{"formula": "w-BN", "sg": "P63mc", "case": "+1.6% biaxial strain in the (10-10) plane", "xc": "non-SCC DFTB (tight binding)", "volume [Å³/atom]": 6.6, "experiment": "unstrained BN (F-43m): volume 5.91 Å³/atom (diffraction)"}
{"formula": "ordered Mg₀.₅Zn₀.₅O", "sg": "No. 156", "case": "-1.5% axial strain in the [0001] direction", "xc": "TPSS", "calculated smallest direct gap [eV]": 1.958, "experiment": "Mg0.5Zn0.5O (alloy, P63mc): band gap 4.5 eV (film)"}
{"formula": "ordered Si₀.₅Sn₀.₅O₂", "sg": "No. 65", "xc": "DFT-PBE", "energy of formation [eV/atom]": -1.85}
{"formula": "intermetallic CoAl₅", "sg": "No. 167", "xc": "DFT-PBE", "density of states within about 0.4 eV of the Fermi level [states/eV per atom]": 0.564}